Within r2SCAN meta-GGA, the K2TeBr4I2(001) surface [C2/m] (6.4-Å-thick slab) is found to have an ionization potential of 6.23 eV.

Experiment gives MgZn2O3 (alloy, P63mc) a band gap of 3.99 eV (film, optical transmission). Within HISS, MgZn2O3 [Cc] is found to have a computed band gap of 4.16 eV.

Within r2SCAN+SOC, a neutral C vacancy (V_{C}) (next to 6 Zr) in ordered Hf0.5Zr0.5C [P-3m1] (36-atom supercell, referenced to the pure elements) (remark: doubtful: it includes the strain energy of another functional's geometry) is found to have a formation energy of 1.11 eV.

Within OFR2, AgBiSb2Te4 [I4/mmm] (remark: doubtful: it includes the strain energy of another functional's geometry) is found to have a formation energy of -0.05 eV/atom.

Within r2SCAN meta-GGA, a neutral In-on-Pd antisite (In_{Pd}) (next to 3 Hf, 3 In, 4 Pd and 1 Zr) in Hf-Zr-Pd-In compound HfZrPd4In2 [P-6m2] (supercell size: 32 atoms) is found to have a density of states within about 0.4 eV of the Fermi level of 0.500 states/eV per atom.

the Zr-Fe-Co compound ZrFeCo4 [F-43m] was studied in r2SCAN meta-GGA, where its density of states within about 0.4 eV of the Fermi level equals 0.936 states/eV per atom, its spin polarisation near the Fermi level equals -58.03 % and its largest spin moment on one atom equals 3.083 μB.

The (100) surface of PdIn [C2/m] (17.7 Å film) was studied in HISS (remark: doubtful: it includes the strain energy of another functional's geometry), where its surface energy equals 1.43 J/m2.

A 2D sheet of tantalum molybdenum selenide TaMo2Se6 [Cm] (number of layers: 1) was studied in rVV10, where its formation energy equals -0.53 eV/atom.

Within HSE06 hybrid DFT, a (11-20)-oriented surface of Ba-Ni compound BaNi3 [R-3m] (8.1-Å-thick slab) (remark: doubtful: the cells may be in different spin or electronic states, so their differences needn't come from the stated change) is found to have a work function of 2.74 eV.

Co at the Pd position (Co_{Pd}) in Pd-Cu-Al compound PdCuAl2 [Fm-3m] (1 of 8 replaced) was studied in DFT (PBEsol), where its substitution energy equals 0.66 eV.

A (101)-oriented surface of Sc-Rh-Ag compound Sc5RhAg4 [P4/mmm] (9.7-Å-thick slab) was studied in r2SCAN meta-GGA, where its surface energy equals 1.45 J/m2.

P at the Si position (P_{Si}) (site 5 of 5) in ordered Ge2.5Si2.5C [P1] (1 of 10 replaced) was studied in GFN1-xTB (tight binding), where its density of states within about 0.4 eV of the Fermi level equals 0.305 states/eV per atom.

Within HSE06 hybrid DFT, the Mg-Hf-Zr compound MgHfZr6 [P4/mmm] is found to have a density of states within about 0.4 eV of the Fermi level of 0.944 states/eV per atom.

A neutral vanadium-on-Ir antisite in Zr-V-Ir compound Zr2V3Ir [P63/mmc] (36-atom supercell, referenced to the pure elements) was studied in HSE06 hybrid DFT (remark: doubtful: it includes the strain energy of another functional's geometry), where its formation energy equals 2.99 eV.

A neutral H interstitial (H_{i}) in Mg-Zn-Ga compound Mg14ZnGa [P-6m2] (supercell size: 48 atoms) was studied in HSE06 hybrid DFT, where its density of states within about 0.4 eV of the Fermi level equals 0.315 states/eV per atom.

Within r2SCAN meta-GGA, a (100) thin film of calcium indium nitride CaInN (slab thickness of about 11 Å, indexed in the ordered cell, In atoms nearest the surface replaced with Hg) is found to have a computed band gap of 0.00 eV.

A (001)-oriented surface of Ta-Nb compound Ta3Nb8 [C2/m] (18.6-Å-thick slab) was studied in r2SCAN meta-GGA, where its mean distance to the nearest neighbour equals 2.761 Å, its distance between the film's outermost nuclei equals 17.61 Å and its shortest distance between two atoms equals 2.627 Å.

Within HSE06 hybrid DFT, Al at the Ge position (Al_{Ge}) in barium gold germanide BaAuGe [P213] (1 of 8 replaced) is found to have a substitution energy of 0.08 eV.

Within r2SCAN meta-GGA, Pt at the Cu position (Pt_{Cu}) (next to 2 Cu and 4 Zn) in Ba-Cu-Zn compound Ba2Cu4Zn5 [C2/m] (dopant: Pt, 25%) is found to have a density of states within about 0.4 eV of the Fermi level of 0.409 states/eV per atom.

A (100)-oriented surface of Ta-W-Mo compound Ta3WMo [C2/m] (13.1-Å-thick slab) was studied in BEEF-vdW, where its density of states within about 0.2 eV of the Fermi level equals 0.967 states/eV per atom.

Within HISS, Ag at the Rh position (Ag_{Rh}) (next to 6 Sc and 2 Zr) in Sc-Zr-Rh compound Sc5ZrRh6 [C2/m] (1 of 18 replaced) is found to have a density of states within about 0.4 eV of the Fermi level of 0.357 states/eV per atom.

The (100) surface of Ag5Cu2 [C2/m] (4.7 Å film) was studied in DFT (PBEsol), where its density of states within about 0.2 eV of the Fermi level equals 0.290 states/eV per atom.

Rh2Pt4In5Sn3 [Pm] was studied in DFT (PBEsol), where its density of states within about 0.4 eV of the Fermi level equals 0.461 states/eV per atom and its energy of mixing from RhPt2Sn4 and RhPt2In4 in the R-3m structure equals -2.563 meV/atom.

Within vdW-DF-C09, Sr3LaMgIn3 [R3m] (remark: doubtful: it includes the strain energy of another functional's geometry) is found to have a formation energy of -0.44 eV/atom.

Within OFR2, the Ni-Cu-Al compound Ni6Cu5Al [Immm] is found to have a computed band gap of 0.00 eV.

A 2D sheet of RhTeBr [P3m1] (2-layer) was studied in rVV10 (remark: doubtful), where its ionization potential equals 4.56 eV.

Te substituting for Bi in Rb2KAu3Bi2 [R-3m] (1 in 8) was studied in AM05 (remark: doubtful), where its net spin moment of the cell equals 0.000 μB and its largest spin moment on one atom equals 0.000 μB.

Sn at the Bi position (Sn_{Bi}) in scandium bismuth selenide Sc4BiSe2 [P21/m] (1 of 4 replaced) was studied in PET-OMAD-S (machine-learned potential), where its substitution energy equals -0.12 eV.

Within r2SCAN+D3(BJ), a 2D sheet of Hf4SSe6Te [Cm] (2-layer) is found to have a cleavage energy of 0.34 J/m2.

Within r2SCAN+SOC, the yttrium scandium germanide YSc3Ge8 [C222] is found to have a computed band gap of 0.00 eV.

A (110)-oriented surface of Ta-Mo compound Ta3Mo2 [I4/mmm] (4.5-Å-thick slab) was studied in DFT (PBEsol), where its work function equals 4.62 eV.

Measurements on Cs2NaFeCl6 (Fm-3m) find a volume of 27.64 Å³/atom (300 K, diffraction). cubic cesium sodium iron chloride was studied in SevenNet-0 (machine-learned potential), where its volume equals 28.6 Å³/atom.